Calculated properties

Formula & Symmetry & Case & observed & Method & Remark & Volume [Å³/atom] \\
\hline
GaB & R3m & - & - & PBEsol & - & 12 \\
scheelite-type YVO4 & I41/a & - & YVO4 (I41/amd): volume 13.28 Å³/atom (diffraction) & MACE-MPA-0+D3(BJ) (machine-learned potential) & - & 12 \\
Nb$_{2}$PtS$_{4}$Se$_{2}$ & P3m1 & - & - & LDA & - & 19 \\
indium arsenide & Cmc2$_{1}$ & - & InAs (F-43m): volume 27.79 Å³/atom (diffraction) & r2SCAN+D3(BJ) & - & 28 \\
ordered Ga$_{0.2}$Al$_{0.8}$N & R3m & at a pressure of 2 GPa & - & r²SCAN & - & 11 \\
InZn & Fd$\bar{3}$m & - & - & LDA & - & 20 \\
ordered ZnS$_{0.5}$Se$_{0.5}$ & P$\bar{4}$m2 & ε$_{biax}$ = +0.8% in the (001) plane & - & LDA & - & 20 \\
CsCdSb & P4/nmm & - & - & PET-MAD-S 1.6 (machine-learned potential) & - & 37 \\
BaCaAsF & P4/nmm & - & - & SevenNet-l3i5+D3(BJ) (machine-learned potential) & - & 27 \\
Ta$_{10}$VCr & C2/m & - & - & r2SCAN+rVV10 & - & 17 \\
MgLaAu2Zn2 & P-3m1 & - & - & PBEsol & - & 20 \\
aluminum monoxide & I4/mmm & - & - & r²SCAN & - & 13 \\
Cu2ZnSnS4 & I-4 & +2.4% biaxial strain in the (001) plane & unstrained Cu2ZnSnS4 (I-4): volume 20.02 Å³/atom (293 K, diffraction) & r²SCAN & - & 20 \\
Rb2LiAlF6 & P-3m1 & - & - & r²SCAN & - & 15 \\
CaCuMnGe$_{2}$ & I$\bar{4}$m2 & - & - & PET-OMat-S (machine-learned potential) & - & 18 \\
NiAuSn$_{4}$ & P4/mmm & - & - & r²SCAN & - & 23 \\
Au$_{4}$Ge$_{4}$BiSb$_{3}$ & P3m1 & - & - & HSE06 & - & 22 \\
CaScZn$_{4}$ & Pmmm & - & - & SOGGA11 & - & 21 \\
TaNbV2C3 & R3m & - & - & PBEsol & - & 11 \\
YHf$_{2}$Ir$_{2}$ & Fmmm & - & - & r²SCAN & - & 22 \\
ordered Zn$_{0.75}$Hg$_{0.25}$S$_{0.5}$Se$_{0.5}$ & C2 & - & - & MACE-MPA-0 (machine-learned potential) & - & 23 \\
Ir2NiSi6 & P-3m1 & - & - & SevenNet-l3i5 (machine-learned potential) & - & 15 \\
MnBi$_{2}$O$_{6}$ & P$\bar{3}$1m & - & - & PET-OMat-S (machine-learned potential) & not the ground state & 14 \\
niobium & R$\bar{3}$m & - & Nb (Im-3m): volume 18.56 Å³/atom (diffraction) & PBEsol & - & 18 \\
Mo$_{3}$Pt$_{2}$Cu$_{3}$ & P$\bar{4}$m2 & - & - & r²SCAN & - & 14 \\
ReGa & P2$_{1}$3 & - & - & PBEsol & - & 14 \\
TiPd$_{7}$ & Fm$\bar{3}$m & - & - & SevenNet-l3i5 (machine-learned potential) & - & 15 \\
ordered In$_{0.5}$Al$_{0.5}$P & P$\bar{4}$m2 & ε$_{biax}$ = +3% in the (001) plane & - & PBEsol & - & 23 \\
TiZrWN$_{3}$ & P$\bar{6}$ & - & - & MS-B86bl & - & 11 \\
BaAg$_{2}$SiSe$_{4}$ & I$\bar{4}$2m & ε$_{biax}$ = +1.5% in the (001) plane & - & LDA & - & 25 \\
Ga$_{2}$Al$_{4}$InP$_{7}$ & Cm & - & - & r²SCAN & - & 21 \\
CuZr$_{3}$N$_{4}$ & I4/mmm & - & - & HSE06 & - & 12 \\